First-principles data

## Ag20Bi3F32Pd in I-42m, tetragonal
DFT-r2SCAN results
volume: 14.6 Å³ per atom

## AlLa2Ru3 in R-3m, rhombohedral
revTPSS results
volume: 18.6 Å³ per atom

## N2OSc2Ti2 in R-3m, rhombohedral
DFT-r2SCAN results
volume: 11.7 Å³ per atom

## Zr3O in R-3c
DFT-r2SCAN results
volume: 18.0 Å³ per atom
experiment: volume = 17.83 Å³/atom (diffraction)